GGA-PBEsol run on germanium selenide, isolated sheet, +3% in-plane biaxial strain finished: lowest optical phonon at the zone centre (negative if imaginary) = 70.35 cm⁻¹
GGA-PBEsol run on trigonal ordered Ta0.5Nb0.5N in P3m1, +1% strain applied along the [11-20] axis finished: mean transverse strain = -0.241 %
LDA run on 1T-hafnium diselenide in P-3m1, +0.8% strain applied along the [11-20] axis finished: volume = 23.4 Å³ per atom
rev-vdW-DF2 run on orthorhombic SbB2N3 in Fmm2 finished: formation energy = -0.29 eV per atom
vdW-DF-cx run on trigonal Zn3SeTe2 in P3m1 (remark: doubtful: it includes the strain energy of another functional's geometry) finished: formation energy = -0.35 eV per atom
GGA-PBE run on orthorhombic Sr3HfSn2S9 in Cmmm (remark: doubtful: it includes the strain energy of another functional's geometry) finished: formation energy = -1.06 eV per atom
GGA-PBEsol run on Ga3AlO6 in Cm, -1% uniaxial strain along [010] finished: electron effective mass = 0.27 electron masses
mBJ run on CaZrO3 in P4mm (remark: doubtful) finished: hole mass (harmonic mean over directions) = 2.056 m_e
PBE+U run on colquiriite-type LiCaNiF6 finished: volume = 12.5 Å³ per atom
r²SCAN run on cubic CaAuBi finished: volume = 27.6 Å³ per atom; vs expt.: volume = 26.80 Å³/atom (diffraction)
GGA-PBEsol run on cubic chromium in Fm-3m finished: volume = 11.5 Å³ per atom; vs expt.: volume = 12.46 Å³/atom (diffraction)
GGA-PBEsol run on rhombohedral ordered HgS0.2Se0.8 in R3m finished: volume = 28.3 Å³ per atom